Calculated properties

Within PBE0@PBE, BaPbZr2O6 [Amm2] is found to have a calculated VBM–CBM gap of 5.89 eV. Within GW (G0W0@LDA), rock-salt sodium iodide (-4.5% uniaxial strain along [111]) is found to have a calculated VBM–CBM gap of 5.45 eV. Measurements on unstrained NaI (rock salt, Fm-3m) find a band gap of 5.9 eV (mostly low-temperature values). Sb2Se2Te [R-3m] (+2% biaxial strain in the (0001) plane) was studied in HSE06@PBE, where its calculated VBM–CBM gap equals 0.42 eV. trigonal Ga$_{5}$Al$_{3}$Se$_{8}$ [P3m1] (+3% biaxial strain in the (0001) plane, other dimensions held) was studied in HSE06@PBE, where its calculated VBM–CBM gap equals 1.34 eV. NiAs-type magnesium telluride (+1% biaxial strain in the (10-10) plane) was studied in HSE06@PBE, where its calculated VBM–CBM gap equals 1.55 eV. When unstrained MgTe (phase not stated) is measured, the band gap is 3.5 eV (approximate value). Within r2SCAN+rVV10, monoclinic TaMo$_{3}$S$_{7}$Te [Cm] (-1% biaxial strain in the (100) plane) is found to have a calculated VBM–CBM gap of 0.00 eV. orthorhombic Pb$_{6}$W$_{2}$O$_{10}$Br$_{3}$Cl [Amm2] (+2% uniaxial strain along [001], other dimensions held) was studied in HSE06@PBE, where its calculated VBM–CBM gap equals 3.62 eV. monoclinic CdZn$_{3}$Se$_{3}$Te [Cm] (-3.6% uniaxial strain along [010]) was studied in HSE06@PBE, where its calculated VBM–CBM gap equals 0.97 eV. monoclinic Ru$_{2}$GeSi [P2$_{1}$] was studied in GW (G0W0@PBEsol) (remark: doubtful: the step to a band edge, which was taken from another method's bands, may not hold here), where its calculated VBM–CBM gap equals 0.28 eV. As measured, RuSi0.5Ge0.5 (alloy, P213) has a band gap of 0.2 eV (electrical transport). trigonal HfTiS$_{4}$ [P$\bar{3}$m1] was studied in revTPSS, where its calculated VBM–CBM gap equals 0.15 eV. brookite titanium dioxide [Pbca] was studied in DFT-PBEsol, where its calculated VBM–CBM gap equals 2.34 eV. Measurements on it find a band gap of 3.1 eV (brookite). rhombohedral AlGaMgO$_{4}$ [R3m] was studied in WC, where its calculated VBM–CBM gap equals 2.89 eV.